Simulation summary

At the r2SCAN+U level, Ba4Cu3SnO9 in Pm-3n shows a volume of 15.0 Å³ per atom.

According to r²SCAN, Ag4(SeO4)I2 in Pna2_1 has a volume of 20.0 Å³ per atom. When Ag4(SeO4)I2 (Pna21) is measured, the volume is 19.81 Å³/atom (diffraction).

According to r²SCAN, TaWNi14 in P4/mmm has a volume of 11.2 Å³ per atom.

According to r²SCAN, K2LiCu3F12 in C2 has a volume of 13.9 Å³ per atom.

At the r²SCAN level, Ti5Te in P-62m shows a volume of 17.6 Å³ per atom.

According to r²SCAN, Tl4Pa3NpO12 in Im-3m has a volume of 16.6 Å³ per atom.

According to r2SCAN+rVV10, Ba2Cu in I4/mmm has a volume of 39.0 Å³ per atom.

According to r²SCAN, Ag2TeSe3 in Immm has a volume of 22.7 Å³ per atom.

At the r²SCAN level, Na2W2O7 (sodium ditungstate) in Cmc2_1 shows a volume of 12.6 Å³ per atom. Experiment gives Na2W2O7 (Cmce) a volume of 14.36 Å³/atom (diffraction).

According to r²SCAN, Sc5P2 in P-1 has a volume of 20.4 Å³ per atom.

At the r²SCAN level, Pb2VO2(SeO3)2Cl in P2_1 shows a volume of 15.9 Å³ per atom. When it is measured, the volume is 15.75 Å³/atom (293 K, diffraction).

According to r²SCAN, Y2Ni4As3P in P-4m2 has a volume of 15.5 Å³ per atom.

According to r2SCAN+rVV10, LiPaUSe4 in Imma has a volume of 29.5 Å³ per atom.

At the r²SCAN level, Mg8RuIr2 in Immm shows a volume of 17.4 Å³ per atom.

According to r²SCAN, La2LuSi2 in P4/mbm has a volume of 26.3 Å³ per atom.

According to r2SCAN+U, Tl2PbUBr8 in P-1 has a volume of 39.1 Å³ per atom.

At the r²SCAN level, LaRh6SiAs3 in P-6m2 shows a volume of 15.6 Å³ per atom.

According to r2SCAN+U, Cu2GaAlO2(AsO4)2 in P2_1 has a volume of 13.2 Å³ per atom.

At the r2SCAN+rVV10 level, Tl3CeY3Se8 in R-3m shows a volume of 30.4 Å³ per atom.

At the r2SCAN+rVV10 level, Cs3Gd2Br9 in R-3c shows a volume of 36.5 Å³ per atom.

At the r²SCAN level, Cs2NdHoO4 in P-3m1 shows a volume of 19.2 Å³ per atom.

At the r²SCAN level, Ca2LaAu2 in P21/m shows a volume of 30.0 Å³ per atom.

According to r²SCAN, Sr2PtGaN in P2_1/m has a volume of 22.7 Å³ per atom.

At the r²SCAN level, MgNb2Pd9 in P4/mmm shows a volume of 15.2 Å³ per atom.